{"formula": "GaAl2B2As5", "sg": "R3m", "xc": "revTPSS", "calculated direct gap Eg,dir [eV]": 0.334}
{"formula": "ordered Mg0.25Cd0.25Zn0.5O", "sg": "Pmm2", "xc": "DD-RSH-CAM", "calculated direct gap Eg,dir [eV]": 3.653}
{"formula": "strontium palladium fluoride SrPdF6", "sg": "Fm-3m", "xc": "evGW0@PBEsol", "calculated direct gap Eg,dir [eV]": 6.987}
{"formula": "yttrium monoaluminate (YAlO3)", "sg": "R-3c", "case": "biaxial ε∥ = +1.2%, (0001) plane", "xc": "MGGAC", "calculated direct gap Eg,dir [eV]": 5.967}
{"formula": "SnHfO3", "sg": "P21/m", "case": "on the lattice of PbHfO3", "xc": "WC", "calculated direct gap Eg,dir [eV]": 2.398}
{"formula": "alpha-gallium sesquioxide", "sg": "R-3c", "case": "uniaxial ε_[1-100] = +4.5%, ε⊥ = 0", "xc": "HSE06", "calculated direct gap Eg,dir [eV]": 4.198, "experiment": "unstrained Ga2O3 (α (corundum), R-3c): smallest direct gap 5.3 eV"}
{"formula": "ordered HfAuIn0.25Ga0.75", "sg": "P-43m", "xc": "HSE06", "calculated direct gap Eg,dir [eV]": 0.745}
{"formula": "Ba3Sr4O7", "sg": "Immm", "xc": "LMBJ", "calculated direct gap Eg,dir [eV]": 4.135}
{"formula": "CaZrSe2", "sg": "P63/mmc", "xc": "evGW0@r2SCAN", "calculated direct gap Eg,dir [eV]": 1.074}
{"formula": "ordered Sn0.25Si0.75O2", "sg": "C2/m", "case": "with the lattice vectors of GeSi3O8", "xc": "B3LYP", "calculated direct gap Eg,dir [eV]": 6.948}
{"formula": "Ge5S2Se3", "sg": "R-3m", "xc": "HISS", "calculated direct gap Eg,dir [eV]": 0.316}
{"formula": "ordered In0.5Ga0.5Y2N3", "sg": "Cm", "xc": "HISS", "calculated direct gap Eg,dir [eV]": 2.658}
{"formula": "3R-tungsten(IV) sulfide", "sg": "R3m", "case": "biaxial ε∥ = -2.4%, (0001) plane", "xc": "LDA", "calculated direct gap Eg,dir [eV]": 2.216, "experiment": "unstrained WS2 (3R, R3m): smallest direct gap 2.06 eV (77 K, A exciton transition energy, exciton binding not added)"}
{"formula": "MgCu2SiSe4", "sg": "Pmn21", "xc": "B3LYP", "calculated direct gap Eg,dir [eV]": 2.465}
{"formula": "yttrium thallium selenide YTlSe2", "sg": "P63/mmc", "case": "biaxial ε∥ = +2%, (0001) plane", "xc": "DD-PBE0", "calculated direct gap Eg,dir [eV]": 2.663}
{"formula": "strontium yttrate (SrY2O4)", "sg": "Cmcm", "xc": "HSE06", "calculated direct gap Eg,dir [eV]": 4.759, "experiment": "SrY2O4 (Pnma): band gap 6.1 eV (vacuum-ultraviolet reflectance)"}
{"formula": "tungstia (WO3)", "sg": "Pm-3m", "case": "+3.6% (111) biaxial strain, out-of-plane dimension fixed", "xc": "PBEsol+SOC", "calculated direct gap Eg,dir [eV]": 1.184, "experiment": "unstrained WO3 (P21/c): smallest direct gap 3.5 eV (direct optical gap, photoelectrochemical)"}
{"formula": "diarsenic triselenide (As2Se3)", "sg": "C2/m", "xc": "HSE06+D3(BJ)", "calculated direct gap Eg,dir [eV]": 1.035, "experiment": "As2Se3 (phase not stated): smallest direct gap 2.0 eV (single crystal, 300 K, optical absorption)"}
{"formula": "Li2Mg2TlGaO6", "sg": "C2", "xc": "r2SCAN", "calculated direct gap Eg,dir [eV]": 2.633}
{"formula": "ordered In0.75Al0.25N", "sg": "Pm", "xc": "RS-DDH", "calculated direct gap Eg,dir [eV]": 1.430}
{"formula": "zirconium(IV) selenide (ZrSe2)", "sg": "Pbca", "xc": "HISS", "calculated direct gap Eg,dir [eV]": 1.701, "experiment": "ZrSe2 (P-3m1): smallest direct gap 1.61 eV"}
{"formula": "HfZrO4", "sg": "P-4m2", "case": "at 10 GPa", "xc": "r2SCAN", "calculated direct gap Eg,dir [eV]": 4.990}
{"formula": "BaTiN2", "sg": "P4/nmm", "xc": "TASK", "calculated direct gap Eg,dir [eV]": 1.470}
{"formula": "indium(II) sulfide (InS)", "sg": "R-3m", "case": "sheared by +1.5% between the [11-20] and [0001] axes", "xc": "LDA", "calculated direct gap Eg,dir [eV]": 0.644, "experiment": "unstrained InS (β, orthorhombic): smallest direct gap 2.58 eV"}
{"formula": "InGaSSe2", "sg": "Cc", "case": "-1.5% (010) biaxial strain, out-of-plane dimension fixed", "xc": "HISS", "calculated direct gap Eg,dir [eV]": 2.546}
{"formula": "Cs3BrI2", "sg": "P-3m1", "xc": "SCAN", "calculated direct gap Eg,dir [eV]": 4.362}
{"formula": "3C-carborundum", "sg": "F-43m", "xc": "HSE06", "calculated direct gap Eg,dir [eV]": 5.755, "experiment": "smallest direct gap 6.0 eV (cubic, 300 K)"}
{"formula": "ordered In0.5Al0.5P", "sg": "P3m1", "case": "uniaxial [0001] strain of -2.25%", "xc": "HSE06", "calculated direct gap Eg,dir [eV]": 2.354, "experiment": "In0.5Al0.5P (zincblende random alloy, F-43m): smallest direct gap 2.6 eV (film, low-temperature optical absorption)"}
{"formula": "caesium tribromide (CsBr3)", "sg": "P-1", "xc": "evGW0@r2SCAN", "calculated direct gap Eg,dir [eV]": 4.623}
{"formula": "GeSi2", "sg": "P-3m1", "case": "biaxial ε∥ = -3%, (0001) plane", "xc": "HSE12", "calculated direct gap Eg,dir [eV]": 2.491}
{"formula": "dicalcium nitride hydride (Ca2NH)", "sg": "R-3m", "xc": "GW (G₀W₀@HSE06)", "calculated direct gap Eg,dir [eV]": 3.393}
{"formula": "LaAuTe2", "sg": "Pnnm", "xc": "HSE06", "calculated direct gap Eg,dir [eV]": 2.176}